We ran DFT-PBEsol on Ti2NbAl5 [Pmmm] and found that its bulk modulus is 124 GPa.

When InGaTeS5 [P1] is calculated with DFT-PBEsol (remark: doubtful: it relaxed to a cell whose proportions differ from the given one's by over 8%), the bulk modulus is 15 GPa.

When TaPd2 [I4/mmm] is calculated with MACE-MPA-0 (machine-learned potential), the formation energy is -0.47 eV per atom.

We ran DFT-r2SCAN on VInSbF6 [P3] (-1% (0001) biaxial strain) and found that its magnetic moment is 0.33 μB per atom.

We ran DFT-PBEsol on Hg4OTe3 [P3m1] (remark: without LO-TO splitting) and found that its highest zone-center phonon is 398 cm⁻¹.

When Pb6S5Se [C2/m] is calculated with PET-MAD-S 1.6 (machine-learned potential), the bulk modulus is 55 GPa.

We ran MS1 on Ca2SnF8 [C2/m] and found that its formation energy is -3.29 eV per atom.

We ran DFT-r2SCAN on Ta3FeRh2 [P4/mmm] and found that its density is 14.77 g/cm³, its mean distance to the nearest neighbour is 2.703 Å, its lattice constant a is 2.881 Å, its lattice constant c is 10.90 Å and its mean distance from the Ta site to its 14 nearest neighbours is 2.902 Å.

When CuSnAsSe [R3m] is calculated with DFT-r2SCAN, the volume is 24.4 Å³ per atom.

When MgGa2HfO6 [R3] is calculated with DFT-PBEsol, the bulk modulus is 180 GPa.

We ran MACE-MPA-0 (machine-learned potential) on Sc3Te2Se [P-3m1] (uniaxial [0001] strain of -1.5%) and found that its energy relative to the unstrained cell is 0.891 meV/atom and its uniaxial stress, positive in tension is -0.790 GPa.

We ran PET-OMat-S (machine-learned potential) on Mo6PtGa [Pm-3] and found that its formation energy is -0.15 eV per atom.

When Pb3SnSe4 [R-3m] (-1% (0001) biaxial strain) is calculated with DFT-HSE06, the volume is 28.6 Å³ per atom.

We ran DFT-PBEsol on ZrV2N [P4/nmm] and found that its lowest optical phonon at the zone centre (negative if imaginary) is 98.72 cm⁻¹, its resistivity from phonons at 300 K (in the basal plane) is 40.49 μΩ cm, its resistivity from phonons at 300 K (along c) is 83.06 μΩ cm, its electron-phonon coupling constant λ is 0.624 and its electrons' mean free path at 300 K is 2.757 nm.

We ran rev-vdW-DF2 on InGa2AlSb4 [R3m] and found that its calculated band gap is 0.00 eV.

We ran PET-OMat-S (machine-learned potential) on Ta5Ru [C2/m] and found that its formation energy is -0.20 eV per atom.

When Y2Ni2GeSi [P-6m2] is calculated with DFT-r2SCAN (remark: doubtful: it relaxed to a cell whose proportions differ from the given one's by over 8%), the bulk modulus is 108 GPa.

When NaYSeTe [R3m] is calculated with vdW-DF-C09, the formation energy is -1.61 eV per atom.

When Mg3CdO4 [Imm2] is calculated with PET-MAD-S 1.6+D3(BJ) (machine-learned potential) (remark: without LO-TO splitting), the highest zone-center phonon is 618 cm⁻¹.

When Cs3ClI2 [P-3m1] is calculated with DFT-HSE06, the lattice constant a is 5.318 Å, the lattice constant c is 13.17 Å, the density is 3.542 g/cm³ and the mean distance to the nearest neighbour is 3.734 Å.

When LiAu [P4/nmm] (2 + 2 superlattice) is calculated with DFT-r2SCAN, the density is 10.58 g/cm³, the mean distance to the nearest neighbour is 2.651 Å, the lattice constant a is 3.370 Å, the lattice constant c is 5.636 Å, the mean distance from Li to its 8 nearest neighbours is 2.741 Å and the mean distance from Au to its 8 nearest neighbours is 2.766 Å.

We ran r2SCAN-L on InTa3B8 [P6/mmm] and found that its calculated band gap is 0.00 eV.

When Cs4AuHCl2 [P2/m] is calculated with MACE-MPA-0 (machine-learned potential), the lowest optical phonon at the zone centre (negative if imaginary) is 28.85 cm⁻¹.

We ran HISS on VPdGeSi [Pmn2_1] and found that its density of states within about 0.2 eV of the Fermi level is 0.303 states/eV per atom.

When Li3ScPd4 [Im-3m] is calculated with DFT-PBEsol, the bulk modulus is 97 GPa.

We ran evGW0@r2SCAN on K5CuSb2 [R-3m] and found that its calculated band gap is 1.87 eV.

When CdHgZn3S5 [Imm2] is calculated with Stillinger-Weber (force field), the bulk modulus is 76 GPa.

We ran PET-MAD-S 1.6 (machine-learned potential) on YSeO3F [P21/m] (-1.5% uniaxial strain along [100]) and found that its energy relative to the unstrained cell is 1.900 meV/atom and its uniaxial stress, positive in tension is -2.417 GPa.

When Ag2ZnTiS4 [I-4] is calculated with DFT-HSE06, the calculated band gap is 2.12 eV.

When rhombohedral boron nitride (uniaxial [11-20] strain of +1%) is calculated with DD-RSH-CAM, the calculated smallest direct gap is 7.250 eV. When BN (hexagonal (layered), P63/mmc) is measured, the smallest direct gap is 6.42 eV (film, 300 K, photocurrent excitation spectroscopy).

When ScZn2SbO6 [R3] (+2.4% uniaxial strain along [0001]) is calculated with DFT-r2SCAN (remark: without LO-TO splitting), the highest zone-center phonon is 710 cm⁻¹.

We ran MACE-MPA-0 (machine-learned potential) on K2H2S [C2/c] (remark: without LO-TO splitting) and found that its highest zone-center phonon is 4385 cm⁻¹.